First-principles data

PBEsol predicts that Fe$_3$Pt$_4$Al [Pmmm, orthorhombic] has a cell length a of 3.672 Å, a lattice parameter b of 3.850 Å, a length of lattice vector c of 7.694 Å, a mass density of 14.88 g/cc and an average distance from each atom to its closest neighbor of 2.631 Å.
r2SCAN gives GaIn3N2Sb2 [Pm] (+1.2% uniaxial strain along [001]) a cell length a of 5.798 Å, a lattice parameter b of 3.259 Å, a length of lattice vector c of 9.074 Å, a mass density of 6.645 g/cc, an average distance from each atom to its closest neighbor of 2.269 Å and a minimum distance from Ga to its nearest neighbors of 1.959 Å.
r2SCAN predicts that MgNi$_2$Te$_3$ [P6$_3$22, hexagonal] ((0001) in-plane biaxial strain of +0.8%) has a cell length a of 7.158 Å, a length of lattice vector c of 5.687 Å, a mass density of 6.902 g/cc, an average distance from each atom to its closest neighbor of 2.736 Å, a minimum distance from Te to its nearest neighbors of 2.692 Å and a longest Te bond length in the first coordination shell of 2.822 Å.
r2SCAN gives NbTiCo$_{10}$ [P312, trigonal] (P = 1.5 GPa) (remark: doubtful) a cell length a of 4.390 Å, a length of lattice vector c of 8.248 Å, a mass density of 8.808 g/cc, an average distance from each atom to its closest neighbor of 2.492 Å and an average of the 12 shortest interatomic distances from the Ti site of 2.525 Å.
r2SCAN gives V4AgAuS8 [Cm] (at 4.5 GPa) a cell length a of 6.279 Å, a lattice parameter b of 14.81 Å, a length of lattice vector c of 6.265 Å, a mass density of 5.036 g/cc, an average distance from each atom to its closest neighbor of 2.295 Å and a minimum distance from Ag to its nearest neighbors of 2.289 Å.
PBEsol gives Ti4Co3Ni [Amm2] a cell length a of 4.008 Å, a lattice parameter b of 2.961 Å, a length of lattice vector c of 17.43 Å, a mass density of 6.854 g/cc and an average distance from each atom to its closest neighbor of 2.406 Å.
HSE06+D3 gives LiAg$_2$PCl$_6$ [R3, rhombohedral] ((0001) in-plane biaxial strain of -1%) a cell length a of 7.060 Å, a length of lattice vector c of 22.89 Å, a mass density of 2.351 g/cc, an average distance from each atom to its closest neighbor of 2.196 Å, a minimum distance from Cl to its nearest neighbors of 2.022 Å and a longest Cl bond length in the first coordination shell of 2.562 Å.
HSE06 predicts that Ag2HgSiS4 [Pmn21] (-3% biaxial strain in the (001) plane) has a cell length a of 7.469 Å, a lattice parameter b of 6.861 Å, a length of lattice vector c of 6.797 Å, a mass density of 5.460 g/cc, an average distance from each atom to its closest neighbor of 2.267 Å and a minimum distance from Si to its nearest neighbors of 2.115 Å.
r2SCAN gives dhcp Al [P63/mmc] a cell length a of 2.818 Å, a length of lattice vector c of 9.262 Å, a mass density of 2.813 g/cc and an average distance from each atom to its closest neighbor of 2.818 Å. As measured, Al (fcc, Fm-3m) has a density of 2.71 g/cm³ (293 K).
r2SCAN predicts that RuCo3Ag [R3m] (at 2 GPa) has a cell length a of 2.625 Å, a length of lattice vector c of 32.16 Å, a mass density of 10.01 g/cc, an average distance from each atom to its closest neighbor of 2.509 Å, a minimum distance from Co to its nearest neighbors of 2.433 Å and a longest Co bond length in the first coordination shell of 2.753 Å.
r2SCAN predicts that VNi$_2$Al [P4/mmm, tetragonal] has a cell length a of 2.650 Å, a length of lattice vector c of 6.667 Å, a mass density of 6.928 g/cc, an average distance from each atom to its closest neighbor of 2.483 Å, a minimum distance from Al to its nearest neighbors of 2.458 Å and a longest Al bond length in the first coordination shell of 2.650 Å.
PBEsol predicts that ordered KI$_{1.5}$Br$_{0.5}$ [C2/m, monoclinic] has a cell length a of 9.491 Å, a lattice parameter b of 5.180 Å, a length of lattice vector c of 12.77 Å, a mass density of 3.023 g/cc, an average distance from each atom to its closest neighbor of 3.108 Å and a ∠(a, c) of the conventional cell of 109.5 degrees.
r2SCAN gives Ti$_2$SiMoC$_4$ [P3m1, trigonal] a cell length a of 3.231 Å, a length of lattice vector c of 21.84 Å, a mass density of 4.504 g/cc and an average distance from each atom to its closest neighbor of 1.969 Å.
r2SCAN gives SrRhAs [P2$_1$3, cubic] a cell length a of 6.530 Å, a mass density of 6.332 g/cc and an average distance from each atom to its closest neighbor of 2.660 Å.
r2SCAN gives Zr$_4$NbC$_3$N$_2$ [R$\bar{3}$m, rhombohedral] a cell length a of 3.267 Å, a length of lattice vector c of 39.94 Å, a mass density of 7.043 g/cc and an average distance from each atom to its closest neighbor of 2.300 Å.
PBEsol predicts that AgFe$_2$SbTe$_4$ [Aem2, orthorhombic] has a cell length a of 8.704 Å, a lattice parameter b of 8.779 Å, a length of lattice vector c of 12.14 Å, a mass density of 6.100 g/cc, an average distance from each atom to its closest neighbor of 2.575 Å and a minimum distance from Fe to its nearest neighbors of 2.499 Å.
r2SCAN gives IrIn$_6$O$_{12}$ [R$\bar{3}$, rhombohedral] a cell length a of 9.511 Å, a length of lattice vector c of 8.975 Å, a mass density of 7.604 g/cc, an average distance from each atom to its closest neighbor of 2.030 Å, a minimum distance from In to its nearest neighbors of 2.079 Å and a longest In bond length in the first coordination shell of 2.274 Å.
r2SCAN+D3(BJ) predicts that Nb$_3$TeI$_7$ [P3m1, trigonal] has a cell length a of 7.667 Å, a length of lattice vector c of 6.947 Å, a mass density of 6.079 g/cc and an average distance from each atom to its closest neighbor of 2.808 Å.
r2SCAN predicts that Sc$_3$In$_3$SnSe$_8$ [R$\bar{3}$m, rhombohedral] (P = 1 GPa) has a cell length a of 7.838 Å, a length of lattice vector c of 22.18 Å, a mass density of 5.191 g/cc, an average distance from each atom to its closest neighbor of 2.800 Å, a minimum distance from In to its nearest neighbors of 3.138 Å and a longest In bond length in the first coordination shell of 3.156 Å.
r2SCAN gives BaNi$_3$ [R$\bar{3}$m, rhombohedral] ((0001) in-plane biaxial strain of -3%) a cell length a of 3.963 Å, a length of lattice vector c of 16.11 Å, a mass density of 7.123 g/cc, an average distance from each atom to its closest neighbor of 2.469 Å, a minimum distance from Ni to its nearest neighbors of 2.305 Å and a longest Ni bond length in the first coordination shell of 2.354 Å.
r2SCAN gives TiNi$_5$Cu$_2$ [I4/mmm, tetragonal] ((001) in-plane biaxial strain of +0.8%) a cell length a of 3.625 Å, a length of lattice vector c of 13.63 Å, a mass density of 8.685 g/cc, an average distance from each atom to its closest neighbor of 2.479 Å, a minimum distance from Ti to its nearest neighbors of 2.499 Å and a longest Ti bond length in the first coordination shell of 2.563 Å.
r2SCAN gives ordered MoTa$_{0.5}$Nb$_{0.5}$As$_3$ [Cm, monoclinic] a cell length a of 13.92 Å, a lattice parameter b of 3.308 Å, a length of lattice vector c of 10.03 Å, a mass density of 8.229 g/cc, an average distance from each atom to its closest neighbor of 2.526 Å and a ∠(a, c) of the conventional cell of 126.9 degrees.
r2SCAN gives AgAu4PdSn2 [Pm] a cell length a of 4.450 Å, a lattice parameter b of 6.423 Å, a length of lattice vector c of 5.242 Å, a mass density of 13.74 g/cc and an average distance from each atom to its closest neighbor of 2.827 Å.
r2SCAN predicts that TaSn$_2$ [Fddd, orthorhombic] has a cell length a of 5.680 Å, a lattice parameter b of 9.809 Å, a length of lattice vector c of 19.26 Å, a mass density of 10.36 g/cc, an average distance from each atom to its closest neighbor of 2.882 Å and a shortest Sn–X distance (X any atom) of 2.869 Å. As measured, it has a = 5.628, b = 9.801, c = 19.177 Å (diffraction, on the paper's own axes).